[PBEsol] Ge1 O8 Si1 Zr2 (space group P-4m2, no. 115): average volume per atom = 24.5 Å³ per atom
[SCAN] Ca1 Mo1 O6 Sr2 (space group Fm-3m, no. 225): calculated Eg^dir = 2.512 eV; vs lab value: Ca1 Mo1 O6 Sr2 (P21/c): band gap = 2.7 eV (powder, diffuse reflectance)
[PBE+D3(BJ)] Ga2CS (space group P3m1), on the lattice of Al2CS: calculated Eg^dir = 1.581 eV
[PBE] LiFeO2 (space group R-3m): density of states within about 0.2 eV of the Fermi energy = 0.653 states/eV per atom, mean Fermi speed = 0.533 10⁵ m/s, near-EF spin polarization = -100 %, maximum site-projected spin moment = 0.948 μB; vs lab value: LiFeO2 (tetragonal, I41/amd): ordered moment = 4.5 μB (for Fe, 77 K)
[r2SCAN] O7 Y2 Zr2 (space group Fd-3m, no. 227), -1.6% biaxial strain in the (001) plane: ρ_calc = 5.549 g/cm³, mean distance to the closest neighbouring atom = 2.121 Å, minimum first-shell distance around O = 2.069 Å, d_max from O to its first coordination shell = 2.256 Å, out-of-plane strain normal to (001) = 1.077 %
[PET-OMat-S (machine-learned potential)] Ir1 Ru2 (space group I4/mcm, no. 140): ΔHf = 0.36 eV per atom
[PET-MAD-S 1.6 (machine-learned potential)] Cl1 Mg2 Mo1 N2 (space group P-6m2, no. 187): frequency of the lowest Γ-point optical mode (negative values denote imaginary frequencies) = -52.75 1/cm
[PBEsol] Hf1 Nb1 O8 Ti2 (space group Cm, no. 8), +0.8% biaxial strain in the (100) plane (remark: doubtful): density of states within about 0.4 eV of the Fermi energy = 0.286 states/eV per atom
[revTPSS] Al4 O8 Si1 (space group C2/m, no. 12), at 1.5 GPa: conduction-band effective mass = 0.39 m_0
[PBEsol] N1 Ti1 Zr1 (space group Pmn21, no. 31): average volume per atom = 14.0 Å³ per atom
[PBE+U] O15 Sr6 V5 (space group P1, no. 1): calculated E_CBM − E_VBM over the mesh k-points only (may exceed the true Eg, taken as 0 if below 0.1 eV) = 0.59 eV
[r2SCAN] Ge1 I2, sheet (remark: without LO-TO splitting): ω_max(Γ) = 188 1/cm
[PET-OMat-S (machine-learned potential)] Co2CTe (space group Pmn21) (remark: without LO-TO splitting): ω_max(Γ) = 585 1/cm
[LDA] Re1 Ti1 (space group Cmmm, no. 65): average volume per atom = 14.5 Å³ per atom; vs lab value: Re1 Ti1 (Pm-3m): volume = 15.16 Å³/atom (diffraction)
[PBEsol] Cl3 La2 Mn2 N3 (space group P-6m2, no. 187): magnetic moment per atom = 0.74 Bohr magnetons per atom
[PBE] O2 Sn1 (space group C2221, no. 20): average volume per atom = 23.6 Å³ per atom; vs lab value: O2 Sn1 (P42/mnm): volume = 11.91 Å³/atom (diffraction)
[PBEsol] As3 Ga4 P1 (space group Pc, no. 7), +3% biaxial strain in the (010) plane (remark: doubtful: the gap is so narrow that the bands may be inverted): harmonic mean of the directional hole effective masses = 0.050 m_0
[PBE] VW2N3 (space group R32), R32 order with 42% unlike pairs: density of states within about 0.4 eV of the Fermi energy = 0.478 states/eV per atom
[WC] Cl2 I1 K3 (space group P-6m2, no. 187), at 4 GPa: harmonic mean of the directional hole effective masses = 0.772 m_0
[rev-vdW-DF2] SbBN2 (space group P-6m2): average volume per atom = 12.1 Å³ per atom
[LDA] 4H diamond (C) (space group P63/mmc) (remark: without LO-TO splitting): ω_max(Γ) = 1348 1/cm; vs lab value: C (diamond, Fd-3m): highest zone-centre phonon = 1332 cm⁻¹ (single crystal, Raman)
[PBEsol] Al1 N3 Sc2 (space group Immm, no. 71), +0.5% biaxial strain in the (001) plane: calculated Eg^dir = 1.557 eV
[PET-OMat-S (machine-learned potential)] Hf3 N4 Zr1 (space group Cmmm, no. 65): compression modulus = 250 GPa
[Tersoff (force field)] 4H-Ge, +2.4% biaxial strain in the (0001) plane (remark: without LO-TO splitting): ω_max(Γ) = 322 1/cm; vs lab value: unstrained Ge (Fd-3m): highest zone-centre phonon = 301 cm⁻¹ (Raman spectroscopy)